| crystal | space group | system | method | remark | result | measured |
|---|---|---|---|---|---|---|
| TaRuN₂ | #156 | - | GGA-PBEsol | - | density of states within about 0.2 eV of the Fermi energy 0.368 states/eV per atom; mean magnitude of the group velocity on the Fermi surface 5.480 10⁵ m/s | - |
| SnPbCl₄ | #10 | - | rev-vdW-DF2 | - | mh* (harmonic average over directions) 1.181 m_e | - |
| ScB₆N₇ | #42 | - | r2SCAN+D3(BJ) | - | theoretical bandgap 2.1 eV | - |
| In5AlP6 | P3m1 | - | GGA-PBE | - | a-axis length 4.158 Å; lattice parameter c 20.38 Å; D_calc 4.282 g cm⁻³; nearest-neighbor distance averaged over all atoms 2.524 Å | - |
| polar orthorhombic hafnium(IV) oxide | #29 | - | GGA-PBEsol | - | effective mass of electrons 1.95 m_e | - |
| RhCu₃Al₈ | #5 | - | GGA-PBEsol | doubtful: it includes the strain energy of another functional's geometry | formation energy -0.3 eV per atom | - |
| CdAl₂ | #164 | - | LDA | - | C13 62.35 GPa; C33 90.79 GPa; C44 12.14 GPa; Poisson's ratio (Hill) 0.407; longitudinal sound velocity vl (polycrystalline) 4.323 km s⁻¹; transverse sound velocity vt of the polycrystalline aggregate 1.714 km s⁻¹ | - |
| tungstia | #63 | -2% uniaxial strain along [100] | MACE-MPA-0 (machine-learned potential) | - | strain energy 3.324 meV per atom; uniaxial stress (tension positive) -3.714 GPa | - |
| silver bismuth diselenide | #141 | - | GGA-PBE | doubtful: it includes the strain energy of another functional's geometry | formation energy -0.2 eV per atom | AgBiSe2 (P-3m1): formation enthalpy -94.1 kJ/mol, or -0.244 eV/atom (298 K, EMF) |
| BaPbSn₂O₆ | #123 | -1.6% uniaxial strain along [110] | MACE-MPA-0 (machine-learned potential) | - | strain energy 2.372 meV per atom; uniaxial stress (tension positive) -3.337 GPa | - |
| h-boron nitride | #194 | -1.5% uniaxial strain along [1-100] | optB88-vdW | - | atomic volume 9 Å³ per atom | unstrained BN (P63/mmc): volume 9.04 Å³/atom (diffraction) |
| trigonal elemental selenium | - | - | PBEsol+D3(BJ) | - | atomic volume 22 Å³ per atom | volume 27.26 Å³/atom (diffraction) |
| TaV₂WO₈ | #35 | - | GGA-PBEsol | not the ground state | net magnetic moment μ 0.2 Bohr magnetons per atom | - |
| 6H-SiC | P63mc | - | GGA-PBE | - | a-axis length 3.100 Å; lattice parameter c 15.21 Å; D_calc 3.156 g cm⁻³; nearest-neighbor distance averaged over all atoms 1.898 Å; d_min(Si–any atom) 1.897 Å | a = 3.073, c = 15.118 Å (6H), density 3210 kg/m³ (6H, 300 K) |
| GaAlO3 | Cm | - | HSE06@PBE | - | theoretical bandgap 4.7 eV | GaAlO3 (alloy, R-3c): band gap 6.45 eV (film, XPS energy-loss onset) |
| LuGa₂AlO₆ | #146 | R3 order with 23% unlike pairs | SevenNet-l3i5 (machine-learned potential) | - | configurational energy relative to the ordered R3 structure containing 46% unlike pairs -9.542 meV per atom | - |
| ordered BaZr₀.₅Ti₀.₅O₃ | #225 | +0.8% biaxial strain in the (110) plane | GGA-PBEsol | without LO-TO splitting | highest phonon wavenumber at q = 0 (without LO–TO splitting) 768 cm-1 | - |
| beta-trisilicon tetranitride | #176 | - | GGA-PBEsol | - | effective mass of electrons 0.49 m_e | Si3N4 (amorphous): electron mass 0.5 m_e (film, approximate value) |
| SnFeGe | #46 | spins ferromagnetic | r²SCAN | doubtful: it includes the strain energy of another functional's geometry | formation energy 0.2 eV per atom | - |
| Si₂C₃ | #74 | - | GGA-PBEsol | - | longest C–neighbour distance in the first coordination sphere 1.734 Å | - |
| LaB6 | Pm-3m | - | LDA | - | atomic volume 10 Å³ per atom | volume 10.26 Å³/atom (diffraction) |
| ZrHfTi2Si4 | Pmmm | - | r²SCAN | - | D_calc 6.162 g cm⁻³; nearest-neighbor distance averaged over all atoms 2.687 Å; a-axis length 3.759 Å; b 4.441 Å; lattice parameter c 7.712 Å; average nearest-neighbor distance at the 12-coordinate Hf site 2.840 Å | - |
| Y₆MoO₁₂ | #148 | - | HSE06@PBE | - | theoretical minimum direct band gap 4.300 eV | - |
| Ti₂NbCN₂ | #164 | -3% biaxial strain in the (0001) plane | GGA-PBEsol | - | lattice strain perpendicular to the (0001) planes 2.646 % | - |
| h-magnesium monoxide | #194 | -1.6% biaxial strain in the (11-20) plane | PET-OMat-S (machine-learned potential) | - | strain energy 3.300 meV per atom; average of the two in-plane principal stresses (tension taken as positive) -2.900 GPa | - |
| CaMn₂Te₃ | #164 | - | GGA-PBEsol | not the ground state | formation energy -0.4 eV per atom | - |
| TiMoTe4 | P-3m1 | -3% biaxial strain in the (0001) plane | rev-vdW-DF2 | - | lattice strain perpendicular to the (0001) planes 2.689 % | - |
| ordered ReSSe₀.₅Te₀.₅ | #156 | - | PBE+D3(BJ) | - | density of states within about 0.2 eV of the Fermi energy 0.724 states/eV per atom; spin polarisation of the electronic states near the Fermi level 13.04 %; maximum atom-resolved spin moment 0.460 μ_B | - |
| ordered InP₀.₆As₀.₄ | #160 | +1.5% uniaxial strain along [0001] | r²SCAN | - | theoretical bandgap 0.4 eV | InP0.6As0.4 (alloy, F-43m): band gap 0.93 eV (film, 4 K, photoluminescence) |
| ZrTiSiGe | Pmmm | +1% uniaxial strain along [001] | PET-MAD-S 1.6 (machine-learned potential) | - | atomic volume 17 Å³ per atom | - |
| 1T-TiSSe | #156 | - | r2SCAN+rVV10 | - | density of states within about 0.2 eV of the Fermi energy 0.156 states/eV per atom; mean magnitude of the group velocity on the Fermi surface 3.383 10⁵ m/s | - |
| hcp cobalt metal | #194 | +3.6% biaxial strain in the (0001) plane | r²SCAN | doubtful | mean magnitude of the group velocity on the Fermi surface 3.305 10⁵ m/s | - |